Computed values

compound; space group; functional; magnetic moment [Bohr magnetons per atom]; measured
monoclinic MgVP4O12; #15; r2SCAN+U; 0.17; -
monoclinic ZnFeSi2O6; #15; r2SCAN+U; 0.00; -
Ba2AlRuO6; Fm-3m; DFT-r2SCAN; 0.00; -
orthorhombic CaV2O5; #59; r2SCAN+U; 0.00; -
cubic Sr3Cr2Ge3O12; #230; r2SCAN+U; 0.00; -
orthorhombic Co2N; #58; DFT-r2SCAN; 0.00; -
triclinic Co2P2O7; #2; r2SCAN+U; 0.00; -
monoclinic CrSnO4; #12; r2SCAN+U; 0.33; -
trigonal LiSrNiF6; #163; r2SCAN+U; 0.00; -
rhombohedral NaBa3RuO6; #167; DFT-r2SCAN; 0.00; -
Ti3SiN4; Pm-3m; DFT-r2SCAN; 0.00; -
monoclinic SrCaMnGaO5; #5; r2SCAN+U; 0.00; -
Mn2GeS4; Pnma; DFT-r2SCAN; 0.00; -
tetragonal FeTiSbO6; #102; r2SCAN+U; 0.00; -
monoclinic La5Pt2O12; #12; DFT-r2SCAN; 0.05; -
orthorhombic Ti3Sn; #63; DFT-r2SCAN; 0.00; -
α-CoI2; #164; r2SCAN+U+rVV10; 0.00; -
cubic Mn2Co21B6; #225; DFT-r2SCAN; 1.25; -
orthorhombic LaMn2SiN; #63; DFT-r2SCAN; 0.00; -
KV(SO4)2; C2/m; r2SCAN+U; 0.00; -
high-pressure (VO)2P2O7; -; r2SCAN+U; 0.00; -
maxwellite-type NaFe(SO4)F; -; r2SCAN+U; 0.00; -
RbCr5S8; C2/m; DFT-r2SCAN; 0.00; -
orthorhombic MnB4; #58; DFT-r2SCAN; 0.00; -
tetragonal CoSn2; #140; DFT-r2SCAN; 0.00; -
rhombohedral Ag6MgF12; #148; DFT-r2SCAN; 0.21; -
A15 Nb3Au; -; DFT-r2SCAN; 0.17; -
Na3Ni(CO3)(PO4); P21/m; r2SCAN+U; 0.00; -
double perovskite Ca2FeReO6; -; r2SCAN+U; 0.30; saturation moment per atom = 0.312 μB (polycrystal, 4 K, extraction magnetometry at 30 T)
monoclinic Nb2VSe4; #12; DFT-r2SCAN; 0.00; -
Gd5Y11O24; P1; DFT-r2SCAN; 0.17; -
cubic NaWO3; -; r2SCAN+U; 0.00; -